Simulation summary

- hexagonal Sn5Mg (No. 189), +0.75% uniaxial strain along [0001]: PET-MAD-S 1.6 (machine-learned potential) V/N 26 Å3/atom
- γ-Sr2GeSe4: GGA-PBEsol V/N 28 Å3/atom [measured: volume = 28.70 Å³/atom (diffraction)]
- rhombohedral SnPbTe2 (No. 160), -2.4% uniaxial strain along [1-100]: CHGNet 0.3.0 (machine-learned potential) V/N 34 Å3/atom
- tetragonal Ga2ZnZr (No. 123): PET-OMat-S (machine-learned potential) V/N 17 Å3/atom
- rhombohedral CdLuPO (No. 166): r2SCAN+D3(BJ)-ATM V/N 17 Å3/atom
- tetragonal Ni2LuB2C (No. 139), +0.5% uniaxial strain along [001]: SCAN+rVV10 V/N 10 Å3/atom
- orthorhombic ScY3As3S (No. 38): GGA-PBEsol V/N 22 Å3/atom
- chalcopyrite AlCuS2, -1.5% biaxial strain in the (110) plane: HSE V/N 18 Å3/atom [measured: unstrained AlCuS2 (I-42d): volume = 18.57 Å³/atom (diffraction)]
- tetragonal VLiNaKTe4 (No. 82): r²SCAN V/N 35 Å3/atom
- orthorhombic NiIrMnV (No. 47): r2SCAN+rVV10 (remark: doubtful) V/N 13 Å3/atom
- ScIn2 (P6/mmm): MACE-MPA-0 (machine-learned potential) V/N 23 Å3/atom
- orthorhombic ScBa2O3 (No. 71), +1.5% uniaxial strain along [001]: GGA-PBEsol V/N 18 Å3/atom
- Pd7Pb (I4/mmm): PET-OMAD-S (machine-learned potential) V/N 15 Å3/atom
- orthorhombic Al2Ga2N3As (No. 35): PET-OMAD-S (machine-learned potential) V/N 13 Å3/atom
- tetragonal RuCaSr2Se6 (No. 87): GGA-PBEsol V/N 25 Å3/atom
- rhombohedral VCl3 (No. 167): r²SCAN V/N 21 Å3/atom [measured: VCl3 (R-3): volume = 22.62 Å³/atom (diffraction)]
- monoclinic Pt4IrCo (No. 12): SOGGA11 V/N 15 Å3/atom
- MnZnSe2 (P-4m2): LDA V/N 21 Å3/atom
- monoclinic HfO2 (P21/c): PET-MAD-S 1.6 (machine-learned potential) V/N 12 Å3/atom [measured: volume = 11.53 Å³/atom (diffraction)]
- trigonal Al3Ga3TeSe2S3 (No. 157): rVV10 V/N 25 Å3/atom
- orthorhombic SrBaSb2O4Cl2 (No. 38): optB86b-vdW V/N 20 Å3/atom
- trigonal VHf3Ta2C3 (No. 156): r²SCAN V/N 14 Å3/atom
- rhombohedral Li2RbSbBr6 (No. 148), +0.8% biaxial strain in the (0001) plane: GGA-PBEsol V/N 34 Å3/atom
- CoNi5 (P-6m2): LDA V/N 10 Å3/atom